Calculated properties

BSiPN4 [R3, No. 146], +4.5% biaxial strain in the (10-10) plane | r2SCAN meta-GGA (remark: without LO-TO splitting) | top zone-centre optical mode 1216 cm-1
Sc4YAlN6 [Amm2, No. 38] | HSE06 hybrid DFT | heat of formation -1.79 eV atom⁻¹
CaCu5 [F-43m, No. 216] | PET-OMat-S (machine-learned potential) | heat of formation -0.06 eV atom⁻¹
CsNaCd2As2 [P-3m1] | PET-OMat-S+D3(BJ) (machine-learned potential) (remark: doubtful: it relaxed to a cell whose proportions differ from the given one's by over 8%) | heat of formation -0.35 eV atom⁻¹
TiSiO4 [Pnc2] | r2SCAN meta-GGA (remark: without LO-TO splitting) | top zone-centre optical mode 874 cm-1
HfTi2Ru [P4/mmm] | PET-OMat-S (machine-learned potential) | heat of formation -0.34 eV atom⁻¹
KYSSe [R3m] | DFT-LDA | electron effective mass m* 0.49 mₑ
Li2NaInCl6 [R3, No. 146] | r2SCAN meta-GGA (remark: without LO-TO splitting) | top zone-centre optical mode 285 cm-1
LaMoN3 [Pmc2_1, No. 26], -1.6% uniaxial strain along [010] | DFT (PBEsol) | lowest Γ-point phonon frequency excluding acoustic modes (imaginary reported as negative) -183.5 cm-1
Hf3Se2 [I4/mmm, No. 139], +0.5% uniaxial strain along [110] | rVV10 | density of electronic states g(E) within roughly 0.2 eV on either side of the Fermi level 0.336 states/eV per atom | E(ε) − E(0) 0.441 meV atom⁻¹ | longitudinal stress in uniaxial tension (+) or compression (−) 1.117 GPa
HfTaSi2O7 [C2] | rSCAN | calculated electronic band gap 0.00 eV
La6SbAs3Se2 [C2], on the lattice of Y6SbAs3Se2 | vdW-DF2 | density of electronic states g(E) within roughly 0.4 eV on either side of the Fermi level 0.356 states/eV per atom
WNbCSn [P-3m1, No. 164] | r2SCAN meta-GGA | phonon-limited basal-plane resistivity at room temperature 36.21 micro-ohm cm | phonon-limited resistivity along the c axis at room temperature 64.10 micro-ohm cm | λe-ph 0.868 | average distance an electron travels between collisions at room temperature 3.113 nm
RhSi2 [Fm-3m, No. 225] | PET-OMat-S (machine-learned potential) | Voigt–Reuss–Hill shear modulus 14.10 GPa | Young's modulus E in the Hill approximation 41.07 GPa | second-order elastic constant C11 171.7 GPa | second-order elastic constant C12 150.8 GPa | second-order elastic constant C44 17.22 GPa | VRH Poisson's ratio 0.457
Rb2ZrCl2I4 [C2/m], +1% biaxial strain in the (001) plane | HSE06 hybrid DFT | V/N 41.1 Å³ per atom
AgCr2BiF8 [I422, No. 97] | HSE06 hybrid DFT | heat of formation -2.42 eV atom⁻¹
Ti6C [P-31m, No. 162], on the lattice of Ti6N | r2SCAN meta-GGA | lowest Γ-point phonon frequency excluding acoustic modes (imaginary reported as negative) 138.9 cm-1
Ge5C3 [Cm, No. 8], +2% biaxial strain in the (001) plane, other dimensions held | DFT (PBEsol) | lowest Γ-point phonon frequency excluding acoustic modes (imaginary reported as negative) 78.06 cm-1
CaCu4P2 [R-3m], +1% biaxial strain in the (0001) plane | HSE06 hybrid DFT | density of electronic states g(E) within roughly 0.2 eV on either side of the Fermi level 0.091 states/eV per atom | E(ε) − E(0) 2.238 meV atom⁻¹ | ⟨σ∥⟩ (tension positive) 2.295 GPa
CuAgZn2 [Fm-3m, No. 225] | DFT (PBEsol) | V/N 13.8 Å³ per atom
Ba2PtSe [R-3m, No. 166] | PET-MAD-S 1.6+D3(BJ) (machine-learned potential) (remark: without LO-TO splitting) | top zone-centre optical mode 131 cm-1
AuAgBr6 [P312, No. 149] | DFT (PBEsol) | bulk modulus B 32 GPa
HfScAu8Zn2 [P-1] | HSE12s | calculated electronic band gap 0.00 eV
Mg2Pd3Sn [C2/m] | BEEF-vdW | density of electronic states g(E) within roughly 0.4 eV on either side of the Fermi level 0.352 states/eV per atom
AgCNS [R3m] | r2SCAN meta-GGA (remark: without LO-TO splitting) | top zone-centre optical mode 2232 cm-1 [observed: AgCNS (C2/c): highest zone-centre phonon = 2150 cm⁻¹ (powder, Raman)]
FeCo3Pd2 [P2/m] | HISS (remark: doubtful: the cell isn't fully relaxed) | calculated electronic band gap 0.00 eV
MgAl2B6 [P6/mmm, No. 191] | RPA@r2SCAN | heat of formation -0.14 eV atom⁻¹
HgZn4Te5 [P3m1, No. 156] | HSE06 hybrid DFT (remark: doubtful: it includes the strain energy of another functional's geometry) | heat of formation -0.53 eV atom⁻¹
AgCuZnGeS4 [I-4, No. 82] | DFT (PBEsol) | lowest Γ-point phonon frequency excluding acoustic modes (imaginary reported as negative) 57.67 cm-1
SrMnRuP2 [I-4m2, No. 119] | PET-OMat-S (machine-learned potential) (remark: not the ground state) | lowest Γ-point phonon frequency excluding acoustic modes (imaginary reported as negative) 99.80 cm-1
hexagonal WSi2, -1% uniaxial strain along [1-100] | r2SCAN+rVV10+SOC | E(ε) − E(0) 1.798 meV atom⁻¹ | longitudinal stress in uniaxial tension (+) or compression (−) -4.405 GPa
InGa5BP7 [R3m, No. 160] | GFN1-xTB (tight binding) | V/N 21.4 Å³ per atom